Simulation summary

Within HSE06, Hf₂P₂PdRu (P4̄m2) is found to have a V/N of 17.4 Å3/atom.

Within rSCAN, Hf₃Sn (Pm3̄n) is found to have a V/N of 21.6 Å3/atom.

Experiment gives C6H6N2O2 (Pna21) at ambient pressure a volume of 9.22 Å³/atom (100 K, diffraction). Within r2SCAN+D3(BJ), C₆H₆N₂O₂ (Pna2₁) (at p = 2 GPa) is found to have a V/N of 8.2 Å3/atom.

Au₆CrIn (P4/mmm) (FM state) was studied in PBEsol, where its V/N equals 17.2 Å3/atom.

Within PBEsol, BiCaPd₆ (Cmmm) (Cmmm ordered phase) is found to have a V/N of 16.6 Å3/atom.

NiSi₂Zr (Cmcm) was studied in HSE06, where its V/N equals 14.4 Å3/atom.

Within rev-vdW-DF2, Al₂Ca₂Te₅ (P3̄m1) is found to have a V/N of 32.8 Å3/atom.

Ca₆In₂O (Fm3̄m) was studied in r2SCAN+D3(BJ)-ATM, where its V/N equals 26.9 Å3/atom.

Cu₄NiPt₂Rh (I4/mmm) ((001) plane strained biaxially by -0.5%) was studied in HSE06, where its V/N equals 12.9 Å3/atom.

As measured, unstrained TaMoN (P4/nmm) has a volume of 12.34 Å³/atom (diffraction). Within PBEsol, TaMoN (P4/nmm) (+2% uniaxial strain along [001]) is found to have a V/N of 12.3 Å3/atom.

Co₇CuN₂ (P4/mmm) was studied in PBEsol, where its V/N equals 9.9 Å3/atom.

Y3Sc2SiTe5 (C2/m) (-0.8% biaxial strain in the (010) plane) was studied in PET-OMat-S (machine-learned potential), where its V/N equals 29.2 Å3/atom.